{"compound": "monoclinic Ta3Nb2W4", "space_group": "C2/m, no. 12", "method": "DFT (r2SCAN)", "σ_abs/V for a small spherical nanoparticle in water at λ = 400–700 nm [μm²/μm³]": 12, "σ_abs/V for a small spherical nanoparticle in water at λ = 700–1350 nm [μm²/μm³]": 4.8}
{"compound": "ScHfCuZn", "space_group": "P4mm", "method": "DFT (r2SCAN)", "principal component of the electric field gradient at the scandium site [×10²¹ V/m²]": -1.05, "quadrupole asymmetry parameter for scandium": 0.00, "unsigned quadrupole coupling constant (QCC) of Sc [MHz]": 5.58, "position of the highest-frequency peak in the scandium NQR spectrum [MHz]": 1.19, "principal component of the electric field gradient at the hafnium site [×10²¹ V/m²]": 9.93, "quadrupole asymmetry parameter for hafnium": 0.00}
{"compound": "monoclinic Na2TiSe3", "space_group": "P21/m, no. 11", "method": "r2SCAN shifted to the HSE06 gap", "refractive index extrapolated to infinite wavelength": 2.85, "electronic dielectric constant": 8.12, "real part of the complex refractive index at 589 nm": 3.38, "static electronic birefringence": 0.568, "Δn at 589 nm": 0.630, "energy at which direct absorption first reaches 1 per micrometre [eV]": 1.50}
{"compound": "orthorhombic Rb2RuO4", "space_group": "Pnma, no. 62", "method": "r2SCAN shifted to the HSE06 gap", "refractive index extrapolated to infinite wavelength": 1.84, "electronic dielectric constant": 3.40, "real part of the complex refractive index at 589 nm": 1.92, "static electronic birefringence": 0.045, "Δn at 589 nm": 0.051, "energy at which direct absorption first reaches 1 per micrometre [eV]": 2.72}
{"compound": "monoclinic CsReH2Br8", "space_group": "C2/m, no. 12", "method": "r2SCAN+rVV10", "magnitude of the Re spin magnetic moment with spin-orbit coupling [Bohr magnetons]": 1.36, "total spin magnetic moment with spin-orbit coupling [μB per formula unit]": 1.95}
{"compound": "bilayer iridate Sr3Ir2O7", "space_group": "I4/mmm, no. 139", "method": "DFT (r2SCAN)", "mean Ir spin moment together with the spin it induces in its surroundings [Bohr magnetons]": 0.89}
{"compound": "triclinic C19H12F4I2O2S", "space_group": "P-1, no. 2", "method": "r2SCAN+rVV10", "formation energy per atom [eV/atom]": -0.22}
{"compound": "A15 Nb3Ga", "method": "DFT (r2SCAN)", "cell volume per atom [Å^3/atom]": 17.2, "measured": "volume 17.21 Å³/atom (diffraction)"}
{"compound": "orthorhombic NbVAu", "space_group": "Fmm2, no. 42", "method": "DFT (r2SCAN)", "nearest-neighbour Au–Au distance [angstrom]": 2.74, "nearest-neighbour Nb–Nb distance [angstrom]": 2.74, "nearest-neighbour V–V distance [angstrom]": 2.74}
{"compound": "monoclinic Nb2PdTe6", "space_group": "C2/m, no. 12", "method": "r2SCAN+rVV10", "density of states at the Fermi level with spin-orbit coupling [per eV per atom]": 0.26}
{"compound": "tetragonal CuMnIO6", "space_group": "P42nm, no. 102", "method": "DFT (r2SCAN)", "occupation n_3d per Cu atom": 9.2, "centroid of the occupied Cu 3d PDOS (E_VBM = 0) [eV]": -2.63, "occupation n_3d per Mn atom": 4.9, "centroid of the occupied Mn 3d PDOS (E_VBM = 0) [eV]": -3.73, "occupation n_5p per I atom": 1.5, "centroid of the occupied I 5p PDOS (E_VBM = 0) [eV]": -8.24}
{"compound": "monoclinic Ca2LaCu4Ga2", "space_group": "C2/m, no. 12", "method": "DFT (r2SCAN)", "CIELAB lightness L*": 82, "a* value": -1, "b* coordinate in CIELAB colour space": 9, "CIELAB chroma C*": 9}
{"compound": "tetragonal Y3RuPt2", "space_group": "P4/mmm, no. 123", "method": "DFT (r2SCAN)", "average net Bader charge per Y atom [e]": 1.67, "average net Bader charge per Ru atom [e]": -1.63, "average net Bader charge per Pt atom [e]": -1.68}
{"compound": "BaAg2SnSb2", "space_group": "P-3m1", "method": "r2SCAN+rVV10", "modulus of rigidity [GPa]": 21.6, "Young's modulus (Y) [GPa]": 56.5, "negative ratio of transverse to axial strain": 0.31, "crystallographic density D_x [g/cm^3]": 7.18, "bulk modulus [GPa]": 44.0, "A^U": 1.2}
{"compound": "orthorhombic NbRhSi", "space_group": "Pnma, no. 62", "method": "DFT (r2SCAN)", "stiffness matrix element C44 [GPa]": 138, "stiffness matrix element C55 [GPa]": 133, "stiffness matrix element C66 [GPa]": 157}
{"compound": "Hf2ON2", "space_group": "P1", "method": "DFT (r2SCAN)", "bandgap pressure coefficient α_P [meV/GPa]": -5.5, "calculated band gap volume deformation potential [eV]": 1.25, "calculated direct-gap volume deformation potential a_V [eV]": 0.74, "bulk modulus [GPa]": 226}